- LiBO₂ (P2₁2₁2₁, No. 19): DFT-r2SCAN formation energy -2.5 eV per atom [experiment: LiBO2 (P21/c): formation enthalpy = -1032.2 kJ/mol (298.15 K)]
- NaBeF3 (Pm-3m): PBE0 calculated band gap 10.9 eV
- Y(OH)₃·H₂O (Pmn2₁, No. 31): r2SCAN+rVV10 net magnetic moment 0.0 μB per atom
- LiMn3FeF10 (C2): DFT-PBE density 3.70 g/cm³, energy above competing phases 42 meV/atom, cohesive energy 4.35 eV/atom
- Ba₂Fe₃NiAs₄ (Ibam, No. 72): DFT-r2SCAN largest atomic moment 2.85 μB, magnetisation 0.00 T, size of the spin polarisation at Fermi level 0.0 %, lead of parallel spins over the best other order -222 meV per magnetic atom
- Cd₂TeSe (P3m1, No. 156): rev-vdW-DF2 calculated least direct gap 0.06 eV
- Ta₃Mo₂Ru₃B₂ (Amm2, No. 38): DFT-r2SCAN density 12.92 g/cm³, energy above competing phases 151 meV/atom, cohesive energy 7.02 eV/atom, states at Fermi level 0.66 per eV per atom
- KPb₅F₁₁ (Amm2, No. 38): DFT-r2SCAN density 7.26 g/cm³, energy above competing phases 49 meV/atom, cohesive energy 4.00 eV/atom
- Cu₂NiF₆ (P2₁/c, No. 14): r2SCAN+U largest atomic moment 1.72 μB, magnetisation 0.00 T, lead of parallel spins over the best other order -22 meV per magnetic atom
- MoBr₃ (C2/m, No. 12): rev-vdW-DF2 density 5.27 g/cm³, energy above competing phases 30 meV/atom [experiment: MoBr3 (hexagonal, P63/mcm): density = 4.89 g/cm³ (298 K)]
- K2NbVS4 (Pmma): r2SCAN+rVV10 density 3.71 g/cm³, energy above competing phases 98 meV/atom, cohesive energy 4.55 eV/atom
- MgCoNiGa (P4/nmm, No. 129): DFT-r2SCAN density 7.16 g/cm³, cohesive energy 3.64 eV/atom, states at Fermi level 0.29 per eV per atom
- Ba₂CuO₂Cl (R3̄m, No. 166): DFT-PBE calculated least direct gap 2.36 eV
- Zr₃Ta₅V₁₆ (P3m1, No. 156): DFT-r2SCAN shear modulus 19 GPa, Young's modulus 54 GPa
- LuW (Pm3̄m, No. 221): DFT-r2SCAN calculated band gap 0.0 eV
- Zr₂ReH₆ (I4/mmm, No. 139): DFT-PBEsol volume 8 Å³ per atom
- CsC₂N₃ (Imm2, No. 44): DFT-r2SCAN density 2.25 g/cm³, energy above competing phases 152 meV/atom, cohesive energy 5.14 eV/atom
- TlSrF₃ (P2₁/m, No. 11): DFT-r2SCAN formation energy -3.2 eV per atom
- Y₂CuTe₃I (P3m1, No. 156): DFT-HSE06 calculated least direct gap 1.79 eV
- RbSrAlF₆ (F4̄3m, No. 216): DFT-r2SCAN formation energy -3.8 eV per atom
- V3O5F (Pc): r2SCAN+U+rVV10 fit to orders, Monte Carlo Curie temperature by the fit to orders 168 K
- Ti5Ga3 (P63/mcm): DFT-PBE formation energy -0.4 eV per atom
- Ag2CO3 (P-62m): DFT-HSE06 calculated least direct gap 2.43 eV
- Li₄WO₅ (P1̄, No. 2): r2SCANh calculated least direct gap 4.92 eV, calculated band gap with spin-orbit coupling 4.82 eV, density 5.51 g/cm³, energy above competing phases -48 meV/atom [experiment: band gap = 4.12 eV (powder, UV-Vis diffuse reflectance)]
- Pr₂Co₉B₆ (R3̄m, No. 166): DFT-PBE formation energy -0.3 eV per atom
- tetragonal PdS: DFT-r2SCAN volume 17 Å³ per atom [experiment: volume = 17.07 Å³/atom (diffraction)]
- CsFeO₂ (Cc, No. 9): r2SCAN+U density 4.95 g/cm³
- AuOBr (Cmme, No. 67): r2SCAN+D4 formation energy -0.1 eV per atom
- hexagonal close-packed Pb: DFT-r2SCAN calculated band gap 0.0 eV [experiment: Pb (Fm-3m): band gap = 0 eV (a metal, no gap)]
- RhAsSe (Pca21): DFT-r2SCAN volume 18 Å³ per atom
- Ni₃Si₂O₅(OH)₄ (P31m, No. 157): r2SCAN+U+rVV10 formation energy -1.8 eV per atom
- CrCoRu₂P₂ (Pmn2₁, No. 31): DFT (LDA) volume 11 Å³ per atom